Calculated properties

We ran PET-MAD-S 1.6 (machine-learned potential) on B2 N1 P1 (space group #122) and found that its bulk modulus is 238 GPa.
We ran DFT (r2SCAN) on Fe1 Ge3 Mn2 (space group #65) and found that its bulk modulus is 122 GPa.
When Fe1 Mg1 Sc2 (space group #123) is calculated with hybrid DFT (HSE06), the bulk modulus is 73 GPa.
We ran MACE-MPA-0 (machine-learned potential) on Al1 Co3 Fe2 (space group #164) and found that its bulk modulus is 214 GPa.
When MoReIrGe (space group F-43m) is calculated with PET-OMat-S (machine-learned potential), the bulk modulus is 242 GPa.
We ran DFT (r2SCAN) on Ta4 W5 (space group #164) and found that its bulk modulus is 265 GPa.
We ran MACE-MPA-0 (machine-learned potential) on Al7 Ni5 (space group #38) and found that its bulk modulus is 121 GPa.
When Al2 Cu2 Ni1 Pt1 Ta2 (space group #115) is calculated with DFT (PBEsol), the bulk modulus is 198 GPa.
When As1 Mn1 Mo1 (space group #215) is calculated with DFT (PBEsol), the bulk modulus is 195 GPa.
When Co7 Fe2 Pd3 (space group #8) is calculated with SevenNet-0 (machine-learned potential) (remark: doubtful: it relaxed to a cell whose proportions differ from the given one's by over 8%), the bulk modulus is 155 GPa.
When wurtzite MgS (space group #186) is calculated with DFT (LDA), the bulk modulus is 59 GPa. Experiment gives MgS (Fm-3m) a bulk modulus of 78.9 GPa.
When Ru1 Y1 (space group #194) is calculated with DFT (PBEsol), the bulk modulus is 108 GPa.
When Co4 Ge1 Si1 (space group #26) is calculated with MACE-MPA-0 (machine-learned potential), the bulk modulus is 215 GPa.
We ran SevenNet-0 (machine-learned potential) on MgAu2Zn6 (space group C2/m) and found that its bulk modulus is 71 GPa.
We ran DFT (PBEsol) on La1 Se1 Te1 Tl1 (space group #160) and found that its bulk modulus is 35 GPa.
We ran HISS on Ge1 Ru3 (space group #221) and found that its bulk modulus is 226 GPa.
When Nb2Rh2AlSb (space group I-42d) is calculated with PET-OMAD-S (machine-learned potential), the bulk modulus is 177 GPa.
We ran DFT (r2SCAN) on Sr2Zr2N5 (space group P4/mmm) and found that its bulk modulus is 116 GPa.
When Al1 Co1 Ru1 W1 (space group #47) is calculated with PET-OMat-S (machine-learned potential), the bulk modulus is 230 GPa.
When ScTiRh2 (space group P4/mmm) is calculated with PET-OMat-S (machine-learned potential), the bulk modulus is 148 GPa.
When O2 Sr2 Te2 Zr1 (space group #139) is calculated with DFT (PBEsol), the bulk modulus is 60 GPa.
We ran hybrid DFT (HSE06) on Bi1 Hf2 Sb1 Ti2 (space group #107) and found that its bulk modulus is 123 GPa.
When In1 N1 Y3 (space group #221) (at the lattice parameters of Y₃TiN) is calculated with DFT (r2SCAN), the bulk modulus is 90 GPa.
We ran MACE-MPA-0 (machine-learned potential) on Ir3 Ni1 Si2 (space group #122) and found that its bulk modulus is 210 GPa.
When Cl1 Sb1 Te1 (space group #156) is calculated with rev-vdW-DF2, the bulk modulus is 25 GPa.
When Bi1 H1 Mg1 Ra1 (space group #156) is calculated with DFT (r2SCAN), the bulk modulus is 33 GPa.
When KFeO3 (space group Pm-3m) (on the lattice of KOsO3) is calculated with DFT (PBEsol), the bulk modulus is 104 GPa.
When CsCl-type TiCo is calculated with DFT (r2SCAN), the bulk modulus is 159 GPa. Measurements on TiCo (Pm-3m) find a bulk modulus of 154 GPa.
We ran PET-OMat-S (machine-learned potential) on Ag3 Ba2 Sn4 Zn1 (space group #115) and found that its bulk modulus is 47 GPa.
We ran MACE-MPA-0 (machine-learned potential) on Co1 Fe2 Pd1 (space group #187) and found that its bulk modulus is 154 GPa.
We ran PET-OMat-S (machine-learned potential) on Al3 Ru5 (space group #65) (remark: not the ground state) and found that its bulk modulus is 216 GPa.
We ran DFT (r2SCAN) on K1 Rb1 S1 Zn1 (space group #216) and found that its bulk modulus is 20 GPa.